DFT results

| Crystal | Space group | Functional | Remark | Result | experiment |
|---|---|---|---|---|---|
| CuAu-I-type platinum manganese | - | LDA | - | cell parameter a 2.713 Å; lattice parameter c 3.662 Å | a = 2.83, c = 3.665 Å (L1_0, primitive tetragonal cell) |
| RbPb2Br5 | I4/mcm | vdW-DF3-opt2 | - | cell parameter a 8.420 Å; lattice parameter c 14.253 Å | a = 8.43, c = 14.5 Å (K3_4) |
| potassium trihydrogen selenite | #60 | r2SCAN+rVV10 | - | cell parameter a 15.927 Å; length of lattice vector b 6.075 Å; lattice parameter c 6.246 Å | - |
| pyrite-type rhodium diselenide | #205 | r2SCAN-L | - | cell parameter a 6.090 Å | a = 6.002 Å (pyrite, 66.7 at.% Se, X-ray powder diffraction) |
| CsCl-type GaNi | - | optB88-vdW | - | cell parameter a 2.918 Å | a = 2.886 Å (B2) |
| Sn3Y5 | #193 | r2SCAN0 | - | cell parameter a 8.933 Å; lattice parameter c 6.592 Å | a = 8.902, c = 6.536 Å (hexagonal, hP16) |
| spinel-type potassium cadmium cyanide | - | rVV10 | - | cell parameter a 12.800 Å | a = 12.87 Å (H1_1 (spinel type), diffraction) |
| nickelous sulfate | #63 | optB86b-vdW | - | cell parameter a 5.192 Å; length of lattice vector b 7.831 Å; lattice parameter c 6.260 Å | a = 5.155, b = 7.842, c = 6.338 Å (diffraction, on the paper's own axes) |
| scheelite SrWO4 | I41/a | MS2 | - | cell parameter a 5.425 Å; lattice parameter c 11.939 Å | a = 5.4 Å (tetragonal) |
| β-sodium disulphide | #194 | RPBE | - | cell parameter a 4.599 Å; lattice parameter c 10.586 Å | a = 4.494, c = 10.228 Å (X-ray rotation and powder photographs) |
| V2MnO4 | #227 | B3LYP | - | cell parameter a 8.578 Å | a = 8.521 Å (powder XRD) |
| thorium oxide telluride | #129 | PBEsol | - | cell parameter a 4.103 Å; lattice parameter c 7.501 Å | a = 4.128, c = 7.558 Å (diffraction) |
| α-VIr | Cmmm | HSE06 | - | cell parameter a 5.722 Å; length of lattice vector b 6.732 Å; lattice parameter c 2.820 Å | a = 5.791, b = 6.756, c = 2.796 Å (diffraction, on the paper's own axes) |
| AlB2-type chromium diboride | #191 | BEEF-vdW | - | cell parameter a 2.961 Å; lattice parameter c 3.060 Å | a = 2.97, c = 3.07 Å (hexagonal) |
| monoclinic boron trisulfide | - | B3LYP | it relaxed far from the starting structure | cell parameter a 8.516 Å; length of lattice vector b 10.948 Å; lattice parameter c 22.688 Å; β 66.44 ° | - |
| SnGa4S7 | #7 | LAK | - | cell parameter a 7.417 Å; length of lattice vector b 6.479 Å; lattice parameter c 12.642 Å; β 106.25 ° | a = 7.269, b = 6.361, c = 12.408 Å (293 K, X-ray diffraction, on the paper's own axes) |
| Cs5P5Se12 | #81 | PBE | - | cell parameter a 14.364 Å; lattice parameter c 7.748 Å | a = 13.968, c = 7.546 Å (292 K, diffraction) |
| platinum(IV) selenide | #164 | r²SCAN | - | cell parameter a 3.715 Å; lattice parameter c 5.840 Å | a = 3.72, c = 5.06 Å (CdI2 type (C6)) |
| Sn2Na3ClF6 | #167 | PBE | - | cell parameter a 5.847 Å; lattice parameter c 44.775 Å | a = 5.741, c = 43.503 Å (296 K, X-ray diffraction) |
| CrC6O6 | Pnma | r2SCAN+rVV10 | - | cell parameter a 11.274 Å; length of lattice vector b 10.760 Å; lattice parameter c 6.097 Å | a = 11.474, b = 10.894, c = 6.189 Å (11 K, diffraction, on the paper's own axes) |
| β-palladium monohydride | - | optB86b-vdW | - | cell parameter a 4.105 Å | a = 4.09 Å (powder, 77 K) |
| CsScSe2O6 | #62 | revPBE | it relaxed far from the starting structure | cell parameter a 18.473 Å; length of lattice vector b 5.725 Å; lattice parameter c 7.444 Å | a = 17.48, b = 5.604, c = 6.992 Å (298 K, diffraction, on the paper's own axes) |
| Th3P4-type La3S4 | - | vdW-DF-cx | - | cell parameter a 8.637 Å | a = 8.7 Å (diffraction) |
| beryllonite (sodium beryllium phosphate) | - | RPBE | - | cell parameter a 8.352 Å; length of lattice vector b 8.028 Å; lattice parameter c 16.773 Å; β 119.75 ° | - |
| L12 Ni3Fe | - | rVV10 | - | cell parameter a 3.560 Å | a = 3.55 Å (cP4) |
| beta-tripotassium hexafluoroaluminate | - | PBEsol | - | cell parameter a 13.292 Å; lattice parameter c 8.578 Å | - |
| lithium metagermanate | #36 | HSE06+D3 | - | cell parameter a 9.475 Å; length of lattice vector b 5.378 Å; lattice parameter c 4.790 Å | a = 9.634, b = 5.481, c = 4.843 Å (diffraction, on the paper's own axes) |
| ThCr2Si2-type Pd2BaAs2 | #139 | B3LYP | - | cell parameter a 4.601 Å; lattice parameter c 10.591 Å | a = 4.489, c = 10.322 Å (ThCr2Si2-type tetragonal, single crystal, 300 K, powder X-ray diffraction) |
| LuMnO3 | P63cm | MS2 | - | cell parameter a 5.992 Å; lattice parameter c 11.406 Å | a = 6.038, c = 11.361 Å (293 K, diffraction) |
| CdCl2-type nickelous iodide | - | PBE+U | - | cell parameter a 4.015 Å; lattice parameter c 23.000 Å | a = 3.892 Å (CdCl2 type) |
| Sc2ZnS4 | #227 | PBE0 | - | cell parameter a 10.504 Å | a = 10.483 Å (spinel) |
| half-Heusler BiPdEr | - | PBE+D3 | - | cell parameter a 6.603 Å | a = 6.595 Å (300 K, powder X-ray diffraction) |